crystal, space group, system, expt., method, remark, result
MgGeN2, P21/c, -1% biaxial strain in the (010) plane, "unstrained MgGeN2 (Pna21): density = 4.41 g/cm³ (X-ray density, X-ray powder diffraction)", PBEsol, -, lattice constant a 5.483 Å; lattice constant b 6.590 Å; lattice constant c 5.486 Å; density 4.189 g/cm³; mean distance to the nearest neighbour 1.910 Å; shortest distance from N to its first shell of neighbours 1.868 Å
tetragonal TiTaNb2N4, P4/mmm, P = 4.5 GPa, -, PBEsol, -, density of states within about 0.2 eV of the Fermi level 0.438 states/eV per atom
monoclinic Co3Ni4Cu, P2/m, -, -, revTPSS, doubtful: it includes the strain energy of another functional's geometry, energy of formation 0.07 eV/atom
ZnAs, Pbca, -1.2% uniaxial strain along [010], "unstrained ZnAs (Pbca): volume = 19.46 Å³/atom (100 K, diffraction)", PET-OMat-S (machine-learned potential), -, volume 20.0 Å³/atom
Heusler YAu2In, -, -, -, PBE, without LO-TO splitting, top optical phonon 139 cm-1
rhombohedral Sb2FeGaO6, R3, biaxially strained by -2% in the (0001) plane, -, PBE, -, largest spin moment on one atom 4.108 μB
monoclinic Sb4Se3SI4, Pm, uniaxial strain ∥ [100]: -2%, -, PBE+D3(BJ), -, lattice constant a 8.415 Å; lattice constant b 4.104 Å; lattice constant c 10.41 Å; density 5.833 g/cm³; mean distance to the nearest neighbour 2.794 Å; shortest distance from Se to its first shell of neighbours 2.642 Å
monoclinic HfTi3Si2Ge2, Pm, P = 4.5 GPa, -, PBEsol, -, lattice constant a 5.050 Å; lattice constant b 3.664 Å; lattice constant c 6.572 Å; density 7.149 g/cm³; mean distance to the nearest neighbour 2.510 Å; shortest distance from Si to its first shell of neighbours 2.452 Å
orthorhombic Li2GaAl3, Pmmm, -, -, PET-OMat-S (machine-learned potential), -, shear modulus (Hill average) 21.26 GPa; Young's modulus (Hill average) 55.07 GPa
CuPt-ordered InGaP2, R3m, -, -, LDA, -, elastic constant C33 152.9 GPa; elastic constant C44 36.72 GPa; Poisson's ratio (Hill average) 0.269; Vickers hardness (empirical estimate) 6.232 GPa; longitudinal speed of sound in a polycrystal 5.355 km/s; transverse speed of sound in a polycrystal 3.011 km/s
orthorhombic GaB2N2P, Amm2, -, -, rVV10, doubtful, hole mass (harmonic mean over directions) 0.825 m_e
orthorhombic Al2ZrO5, Cmcm, -, -, r2SCAN, -, hole mass (harmonic mean over directions) 1.183 m_e
triclinic InAl2GaP3Sb, P1, -, -, r2SCAN, -, calculated band gap 1.07 eV
MnPS3, -, sheet, -, rSCAN, not the ground state, net moment 0.99 μB/atom
rhombohedral gallium phosphide, R-3m, P = 12 GPa, "GaP (F-43m): electron mass = 0.25 m_e (n-type, cyclotron mass, B along [100], pulsed-field cyclotron resonance)", LDA, -, mean electron mass 0.26 m_e
CdHgSSe, P3m1, "-3% biaxial strain in the (0001) plane, other dimensions held", -, Stillinger-Weber (force field), without LO-TO splitting, top optical phonon 362 cm-1
KBiCl4, -, "two-dimensional structure, with the lattice vectors of AgBiCl4", -, HSE06@PBE, -, electron affinity 4.37 eV
tetragonal Al3SbAs2, I-4m2, -, -, PET-OMat-S (machine-learned potential), -, volume 25.7 Å³/atom
trigonal Re2SSe3, P-3m1, -, -, LDA+SOC, -, density of states within about 0.4 eV of the Fermi level 0.660 states/eV per atom
trigonal Al3InGa2N6, P3m1, -, -, PBEsol, -, energy of formation -0.87 eV/atom
HfZrN2, P-6m2, +1.5% biaxial strain in the (0001) plane, -, r2SCAN, -, density of states within about 0.4 eV of the Fermi level 0.233 states/eV per atom
trigonal Al6As5Sb, P3m1, biaxially strained by +0.5% in the (0001) plane, -, PBEsol+D3, -, calculated smallest direct gap 0.555 eV
C14 Laves phase NbFe2, P63/mmc, +2% biaxial strain in the (0001) plane, -, MEAM (force field), -, "energy relative to the unstrained cell 8.326 meV/atom; mean in-plane stress, positive in tension 4.776 GPa"
orthorhombic NbSi, Cmmm, -, -, PBEsol, -, density of states within about 0.2 eV of the Fermi level 0.517 states/eV per atom; mean Fermi velocity 7.211 10⁵ m/s
chalcopyrite AgGaSe2, I-42d, -, "C11 = 80.1 GPa (inelastic neutron scattering), C12 = 51.6 GPa (inelastic neutron scattering), C13 = 52.6 GPa (inelastic neutron scattering)", r2SCAN, -, shear modulus (Hill average) 17.59 GPa; Young's modulus (Hill average) 47.93 GPa; elastic constant C11 77.80 GPa; elastic constant C12 50.05 GPa; elastic constant C13 50.52 GPa
hexagonal MoSn2, P6222, -, -, LDA, -, shear modulus (Hill average) 83.47 GPa; Young's modulus (Hill average) 210.4 GPa; elastic constant C11 251.0 GPa; elastic constant C12 77.62 GPa; elastic constant C13 93.79 GPa
cubic NiMn2Se4, Fd-3m, uniaxial strain ∥ [001]: +1.5%, -, PBE, doubtful, density 5.879 g/cm³; mean distance to the nearest neighbour 2.380 Å; shortest distance from Mn to its first shell of neighbours 2.518 Å; longest distance from Mn to its first shell of neighbours 2.537 Å; mean transverse strain -0.408 %
orthorhombic GaAlAs2, Pmn21, -, -, GFN1-xTB (tight binding), -, volume 22.8 Å³/atom
hexagonal Zr2TiC, P63/mmc, -, -, SevenNet-0 (machine-learned potential), -, elastic constant C44 15.93 GPa
tetragonal strontium zirconate, I4/mcm, "under uniaxial strain of +1.6% in the [001] direction, other dimensions fixed", -, PBE, -, mean distance to the nearest neighbour 2.224 Å; shortest distance from Sr to its first shell of neighbours 2.658 Å; longest distance from Sr to its first shell of neighbours 2.908 Å
rhombohedral NaLiSb2F12, R-3m, biaxially strained by +0.8% in the (10-10) plane, -, RPBE, doubtful, hole mass (harmonic mean over directions) 5.107 m_e
Hf2ZrS6, P-3m1, -, -, GW (G0W0 from PBEsol), -, calculated smallest direct gap 2.439 eV